Computed values

[r2SCAN] ordered InAs0.5Sb0.5 (C2/m, #12): minimum atomic pair distance r_min = 2.801 Å
[PBEsol] NdAl2Ge2 (P-3m1, #164): cell parameter a = 4.224 Å, c = 6.874 Å, crystallographic density Dx = 5.369 g/cm3, nearest-neighbor distance averaged over all atoms = 2.636 Å, minimum atomic pair distance r_min = 2.538 Å [lab value: a = 4.269, c = 6.832 Å (powder, X-ray diffraction)]
[r2SCAN] Cu2SnTeS2 (Cc): enthalpy of mixing ΔH_mix from the Cc end members Cu2SnS3 and Cu2SnTe3 = 20.34 meV/atom
[r²SCAN+rVV10] Co3Pt4Cu (P4/mmm, #123), (110) surface plane, thickness t = 7.6 Å: E_vac − EF = 5.2 eV
[r2SCAN] CsRbPdSe2 (C2/m, #12): Debye temperature ΘD from the average sound velocity = 161.7 K
[LDA] LuAuAl (P31m, #157): near-Fermi-level density of states (DOS, window half-width ≈ 0.4 eV) = 0.501 states/eV per atom
[r²SCAN+D3(BJ)-ATM+SOC] Zr2Pd2Au (Cmcm, #63): near-Fermi-level density of states (DOS, window half-width ≈ 0.2 eV) = 0.605 states/eV per atom
[SCAN+rVV10] Ba2IrO4 (I4/mmm, #139), (100) surface plane, thickness t = 4.0 Å (remark: doubtful: it includes the strain energy of another functional's geometry): surface energy per unit area = 1.0 J m-2